DFT results

With r²SCAN+rVV10, we obtain for a Co-for-Sb substitution (Co$_\text{Sb}$) in rhombohedral Sb$_2$Te$_3$ (1 in 14) an a of 4.245 angstrom, a unit-cell edge length c of 30.82 angstrom, an average distance from the impurity site to the 6 nearest atoms of 2.652 angstrom and a ΔV$_{atom}$/V$_{atom}$ of -2.197 %. With r²SCAN, we obtain for a Ni-for-Cr substitution (Ni$_\text{Cr}$) in CrAuF$_6$ in R$\bar{3}$, rhombohedral (1 in 4) an a of 5.134 angstrom, a unit-cell edge length c of 13.46 angstrom, an average distance from the impurity site to the 6 nearest atoms of 1.977 angstrom and a ΔV$_{atom}$/V$_{atom}$ of 2.368 %. Calculations on SrPd$_2$GeP in I4mm, tetragonal with r²SCAN yield an a of 4.328 angstrom and a unit-cell edge length c of 9.987 angstrom. With r²SCAN, we obtain for a Si-for-Sb substitution (Si$_\text{Sb}$) in In$_5$NAs$_3$Sb in R3m, rhombohedral (1 in 4) an a of 4.200 angstrom, a unit-cell edge length c of 52.15 angstrom, an average distance from the impurity site to the 4 nearest atoms of 2.553 angstrom and a ΔV$_{atom}$/V$_{atom}$ of -1.573 %. Calculations on Cd$_5$ZnS$_6$ in Pm, monoclinic with r²SCAN yield an a of 7.105 angstrom, a unit cell dimension b of 4.085 angstrom and a unit-cell edge length c of 10.06 angstrom. With r²SCAN, we obtain for an Au-for-Pd substitution (Au$_\text{Pd}$) in MnFe$_5$PtPd in Amm2, orthorhombic (1 in 4) an a of 3.060 angstrom, a unit cell dimension b of 8.391 angstrom, a unit-cell edge length c of 8.303 angstrom, an average distance from the impurity site to the 14 nearest atoms of 2.776 angstrom and a ΔV$_{atom}$/V$_{atom}$ of 0.609 %. With r²SCAN+D3(BJ), we obtain for an I-for-S substitution (I$_\text{S}$) (next to 3 Mo) in NbMo$_3$S$_4$Se$_4$ in Pmm2, orthorhombic (1 in 16) an a of 3.287 angstrom, a unit cell dimension b of 12.64 angstrom, a unit-cell edge length c of 5.693 angstrom, an average distance from the impurity site to the 3 nearest atoms of 2.739 angstrom and a ΔV$_{atom}$/V$_{atom}$ of 1.188 %. With r²SCAN, we obtain for SrCuBi in P6$_3$/mmc, hexagonal an a of 4.631 angstrom, a unit-cell edge length c of 8.947 angstrom, a volumetric mass density of 7.197 g/cm3, a ⟨d$_{NN}$⟩ of 2.945 angstrom and a separation of the closest pair of atoms of 2.674 angstrom. As measured, it has a = 4.62, c = 8.84 Å (single crystal, single-crystal X-ray photographs). With HSE06, we obtain for KNa$_2$BiBr$_6$ in R3, rhombohedral an a of 7.625 angstrom and a unit-cell edge length c of 20.68 angstrom. Calculations on Co$_3$Ni in Pmmn, orthorhombic with PBEsol yield an a of 3.968 angstrom, a unit cell dimension b of 4.919 angstrom, a unit-cell edge length c of 4.252 angstrom, a volumetric mass density of 9.425 g/cm3, a ⟨d$_{NN}$⟩ of 2.434 angstrom and a separation of the closest pair of atoms of 2.432 angstrom. Calculations on a Ni-for-Ir substitution (Ni$_\text{Ir}$) in Zr$_5$Ir$_3$ in P6$_3$/mcm, hexagonal (1 in 12) with r²SCAN yield an a of 8.040 angstrom, a unit-cell edge length c of 5.501 angstrom, an average distance from the impurity site to the 11 nearest atoms of 2.916 angstrom and a ΔV$_{atom}$/V$_{atom}$ of -0.392 %. Calculations on SrRh$_6$SiAs$_3$ in P$\bar{6}$m2, hexagonal with r²SCAN yield an a of 7.190 angstrom and a unit-cell edge length c of 3.803 angstrom.